Computed values

We ran HSE06 on ordered LuTa$_{0.5}$Nb$_{0.5}$O$_4$ in P2 and found that its calculated band gap is 5.14 eV. We ran GGA-PBEsol on ordered Mo$_{0.5}$W$_{0.5}$AlN$_2$ in P3m1 (uniaxial strain ε = -0.75% along [0001]) and found that its calculated band gap is 0.00 eV. Experiment gives LaAlO3 (R-3c) a band gap of 5.6 eV (single crystal, optical measurement). We ran HSE06@PBE on LAO in I4/mcm and found that its calculated band gap is 5.27 eV. We ran r²SCAN on ordered Sn$_{0.5}$Ge$_{0.25}$Si$_{0.25}$O$_2$ in Cmm2 and found that its calculated band gap is 2.34 eV. As measured, Si (P63/mmc) has a band gap of 1.2 eV (4-layer polytype, optical transmission). We ran HSE06 on hexagonal diamond Si in P63/mmc and found that its calculated band gap is 1.31 eV. When yttrium orthoaluminate in Cc is calculated with HSE06@PBE, the calculated band gap is 5.34 eV. When strontium carbide-II is calculated with rSCAN, the calculated band gap is 2.68 eV. When Hf$_2$PbCaO$_6$ in P4/mmm is calculated with GGA-PBE, the calculated band gap is 3.09 eV. As measured, In0.8Ga0.2As (alloy, zinc blende, F-43m) has a band gap of 0.56 eV (film, 77 K, photoluminescence). We ran PBE+D2 on In4GaAs5 in R3m (at 4 GPa) and found that its calculated band gap is 0.00 eV. We ran HSE03 on AlIn$_5$P$_5$As in P3m1 and found that its calculated band gap is 1.15 eV. When ScAlN2 in P3m1 is calculated with B3LYP, the calculated band gap is 4.81 eV. We ran GGA-PBE on TaTi$_3$Hf$_2$N$_6$ in Cm and found that its calculated band gap is 0.00 eV.